TaMoN2, (10-10)-oriented film, with a thickness of about 7 Å by GGA-PBEsol -> unit-cell edge length a 2.863 Å, b-axis length 5.735 Å, average nearest-neighbor distance ⟨d_NN⟩ 2.120 Å, separation of the outermost nuclei along the surface normal 6.216 Å
Rh2Co2NiPtAl6 in No. 44 by r2SCAN meta-GGA -> density of states N(E) averaged over approximately E_F ± 0.4 eV 0.310 states/eV per atom, spin polarization P close to the Fermi level 20.24 %, largest on-site spin moment 1.184 μ_B
altaite (lead(II) telluride), (001) facet, 13.1 Å slab by RPBE -> electron affinity 3.34 eV; vs experiment: PbTe (cubic, Fm-3m): electron affinity 4.6 eV (298 K)
Cu7Zn in P2/m, Fe substituting for Cu (site 1 of 5), 1 in 28 by GGA-PBEsol -> unit-cell edge length a 4.387 Å, b-axis length 2.546 Å, lattice constant c 8.408 Å, average distance from the dopant site to its 12 nearest neighbors 2.541 Å, ΔV/V (per-atom volumes) -0.002 %
ZrPtSe3Te in No. 156, Bi(Te), 1 of 4 replaced by PBE+D3(BJ) -> density of states N(E) averaged over approximately E_F ± 0.4 eV 0.382 states/eV per atom
Cd2SeTe in R3m, (11-20) surface, 4.5 Å film by GGA-PBEsol -> VBM depth below vacuum 5.55 eV
MoRu in No. 187, Fe(Ru), 1 of 18 replaced by GGA-PBE -> unit-cell edge length a 2.762 Å, lattice constant c 4.437 Å, average distance from the dopant site to its 12 nearest neighbors 2.731 Å, ΔV/V (per-atom volumes) -0.430 %
TaMnGe4 in C2/m, (100) surface, 16.3 Å film by PET-OMat-S (machine-learned potential) -> surface formation energy 0.82 J m-2
MoSSe in No. 187 by HSE06 hybrid DFT -> calculated max. energy gap near E_F 1.070 eV, calculated HOMO-LUMO energy gap ΔE_HL 1.070 eV; vs experiment: MoSSe (Janus 1H monolayer, P3m1): optical gap 1.75 eV (monolayer, 77 K, photoluminescence)
BaPSe3 in P21/c, (010) surface, 16.3 Å film by GGA-PBEsol (remark: doubtful: it includes the strain energy of another functional's geometry) -> surface formation energy 0.46 J m-2
low cristobalite (silicon dioxide), (001) facet, 7.0 Å slab by GGA-PBEsol -> electron affinity 4.47 eV; vs experiment: SiO2 (amorphous): electron affinity 0.9 eV (300 K, approximate)
rock-salt TaC in Fm-3m, (001) surface, 11.1 Å film by GGA-PBEsol -> average nearest-neighbor distance ⟨d_NN⟩ 2.171 Å, extent of the slab's atomic coordinates along the surface normal 9.021 Å, closest atom–atom distance 2.095 Å